[MACE-MPA-0 (machine-learned potential)] LuYO3 (P3m1): volume per atom = 13.3 A^3/atom
[LDA] WTaN (R3̄m), 4 + 4 superlattice: volume per atom = 12.3 A^3/atom
[SevenNet-0 (machine-learned potential)] MoO3 (P4/nmm): volume per atom = 14.8 A^3/atom [observed: MoO3 (Pnma): volume = 12.69 Å³/atom (diffraction)]
[EAM (force field)] NiPtCo (Imm2): volume per atom = 12.0 A^3/atom
[GGA-PBE] Ga₃Al₃Sb₂As₄ (Pm), 1 + 1 superlattice: volume per atom = 25.8 A^3/atom
[LDA] WTaCN (P3m1), 4 + 4 superlattice: volume per atom = 12.5 A^3/atom
[GGA-PBE] ordered YHf₀.₅Ti₀.₅C₄ (Pmmm), 2 + 2 superlattice: volume per atom = 10.0 A^3/atom
[GGA-PBE] Zn4SSeTe2 (P4mm): volume per atom = 22.5 A^3/atom
[MEAM (force field)] PdCo (P3̄m1), 3 + 3 superlattice: volume per atom = 13.0 A^3/atom
[SevenNet-l3i5+D3(BJ) (machine-learned potential)] HfPbO₃ (P4mm): volume per atom = 14.3 A^3/atom [observed: HfPbO3 (Pbam): volume = 14.12 Å³/atom (diffraction)]
[r²SCAN] Th2N2BrCl (P4mm), 1 + 1 superlattice: volume per atom = 20.6 A^3/atom
[rigid-ion Morse (force field)] AlScCu₂O₄ (P3̄m1), 1 + 1 superlattice: volume per atom = 11.3 A^3/atom